Simulation summary

crystal  symmetry  case  functional  remark  result  lab value
PtIr3Sn4  R3  -  PET-OMat-S (machine-learned potential)  without LO-TO splitting  maximum zone-center phonon frequency (no LO-TO splitting) 184 cm-1  -
Nb1 O5 Ta1  P2/m, #10  -  GGA-PBEsol  doubtful: the cells may differ in a second way, such as a distortion that only some of them made, so their differences needn't come from the stated change  theoretical E_gap 1.8 eV  -
Al1 As2 In2 Sb1  P3m1, #156  pressure: 4 GPa  GGA-PBEsol  -  lattice parameter a 4.217 Å; lattice parameter c 10.38 Å; density 5.489 g cm⁻³; average nearest-neighbor distance 2.533 Å; minimum distance from In to its nearest neighbors 2.584 Å; distance from In to its farthest first-shell neighbor 2.741 Å  -
Br3 Li4 Sb3  Cm, #8  -  MACE-MPA-0 (machine-learned potential)  -  V/N 31 Å^3/atom  -
As2 Mg1 Sn1  P3m1, #156  -  GGA-PBE  doubtful  G_VRH 16.44 GPa; Hill-averaged Young's modulus 43.76 GPa; single-crystal elastic constant C11 73.01 GPa; single-crystal elastic constant C12 42.26 GPa; single-crystal elastic constant C13 22.24 GPa; single-crystal elastic constant C33 71.69 GPa  -
ordered Sn1.5Ge1.5N4  P-6, #174  -  rVV10  -  theoretical smallest direct gap 0.702 eV  -
rhombohedral GeSe  R3m  -  rev-vdW-DF2  -  density 5.453 g cm⁻³; average nearest-neighbor distance 2.676 Å; lattice parameter a 3.961 Å; lattice parameter c 10.19 Å; shortest Ge nearest-neighbor distance 2.676 Å  c = 10.01 Å (powder XRD); GeSe (Pnma): density 5.6 g/cm³
cubic PbHfO3  Pm-3m  at 4 GPa  GGA-PBEsol  -  lattice parameter a 4.078 Å; density 10.62 g cm⁻³; average nearest-neighbor distance 2.208 Å; minimum distance from O to its nearest neighbors 2.039 Å; distance from O to its farthest first-shell neighbor 2.039 Å; ΔV/V0 -2.082 %  -
Cu6 O5 Se1  P3m1, #156  pressure: 1.5 GPa  GGA-PBE  -  V/N 13 Å^3/atom  -
C15 ZrCo2  -  FM state  PW91  -  total magnetic moment per atom 0.0 μB per atom  -
copper metasilicate  Pmn21, #31  pressure: 0.5 GPa  PBE+D3(BJ)  -  distance from Cu to its farthest first-shell neighbor 1.859 Å; ΔV/V0 -1.549 %  -
C5 Ta3 Zr2  R-3m, #166  under biaxial strain of -3.6% in the (0001) plane  GGA-PBEsol  -  relative change in the (0001) interplanar spacing 2.474 %  -
ordered Sn0.125Si0.375Ge0.5  P-43m, #215  under biaxial strain of -2% in the (001) plane  GGA-PBEsol  -  density 4.594 g cm⁻³; average nearest-neighbor distance 2.421 Å; minimum distance from Ge to its nearest neighbors 2.401 Å; distance from Ge to its farthest first-shell neighbor 2.554 Å; relative change in the (001) interplanar spacing 1.613 %  -
gallium oxide  P3121, #152  -  HSE06@PBE  -  theoretical E_gap 3.5 eV  Ga2O3 (C2/m): band gap 4.8 eV (approximate)
SrAl2TiO6  I-42m  -  SevenNet-0 (machine-learned potential)  -  enthalpy of formation -2.9 eV per atom  -
P4 Re1 W1  Cm, #8  -  GGA-PBE  -  N(E) within ~0.2 eV of EF 0.343 states/eV per atom  -
TaVO5  Pmm2  -  PBEsol+U  -  V/N 13 Å^3/atom  TaVO5 (Pnma): volume 16.19 Å³/atom (diffraction)
Hf1 N3 Zr2  C2/m, #12  uniaxial strain ε = -3% along [001]  r²SCAN  -  lattice parameter a 14.10 Å; b lattice parameter 3.264 Å; lattice parameter c 6.269 Å; density 9.514 g cm⁻³; average nearest-neighbor distance 2.246 Å; minimum distance from Zr to its nearest neighbors 2.251 Å  -
Cd2 Mg1 Se4 Zn1  P3m1, #156  -  GGA-PBEsol  -  density 5.004 g cm⁻³; average nearest-neighbor distance 2.544 Å; lattice parameter a 4.191 Å; lattice parameter c 13.75 Å; ⟨dNN⟩ (Se site, 4-fold coordination) 2.572 Å  -
Ba2 O6 Sn1 Zr1  P4/mmm, #123  -  rigid-ion Morse (force field)  without LO-TO splitting  maximum zone-center phonon frequency (no LO-TO splitting) 839 cm-1  -
Ni2 Pt1  Cmmm, #65  -  DFT-LDA  -  N(E) within ~0.4 eV of EF 1.594 states/eV per atom; DOS spin polarization near EF -32.70 %; largest single-site spin moment (m_max) 0.568 μB; total-energy difference E − E(ordered I4/mmm) -38.91 meV atom⁻¹  -
ordered Mg0.75Zn0.25O  Pmmm, #47  -  MACE-MPA-0 (machine-learned potential)  -  V/N 10 Å^3/atom  -
Cl3 Cs2 I3 Pb2  P-4m2, #115  -  MACE-MPA-0 (machine-learned potential)  -  enthalpy of formation -1.4 eV per atom  -
gallium(II) sulfide  -  two-dimensional structure  HSE06@PBE  -  theoretical smallest direct gap 3.237 eV  -
F1 H1 Ti2  P-4m2, #115  -  GGA-PBE  -  enthalpy of formation -1.1 eV per atom  -
Al1 In2 O6 Sc1  R3, #146  uniaxial strain ε = +3% along [1-100]  SevenNet-l3i5+D3(BJ) (machine-learned potential)  -  energy relative to the unstrained structure 6.670 meV atom⁻¹; uniaxial normal stress (compression negative) 6.239 GPa  -
Si8 Ta3 Zr1  Cm, #8  -  SevenNet-l3i5 (machine-learned potential)  -  G_VRH 58.68 GPa; Hill-averaged Young's modulus 157.9 GPa  -
bismuth ferrite  R3c, #161  FM state  LDA+U  -  total magnetic moment per atom 1.0 μB per atom  BiFeO3 (perovskite): saturation moment per atom 0.01 μB (in a saturating field, 5 K, weak ferromagnetism of canted antiferromagnet, epitaxial film, SQUID magnetometry)
ordered Cd0.5Hg0.5I2  P-4m2, #115  under biaxial strain of -2.25% in the (001) plane  PBE+D3  without LO-TO splitting  maximum zone-center phonon frequency (no LO-TO splitting) 171 cm-1  -
Fe2 O6 Sr1 Ti1  P4/mmm, #123  -  r²SCAN  -  lattice parameter a 3.807 Å; lattice parameter c 7.410 Å; density 5.305 g cm⁻³; average nearest-neighbor distance 2.013 Å  -
Hg11Ga4P4Cl16  C2/m  +2% uniaxial strain along [001]  r2SCAN+D4  -  hole conductivity effective mass (directional harmonic mean) 7.835 m_0  -
Ge1 O8 Si2 Sn1  Pm, #6  -  GGA-PBE  -  minimum distance from O to its nearest neighbors 1.806 Å; distance from O to its farthest first-shell neighbor 2.111 Å  -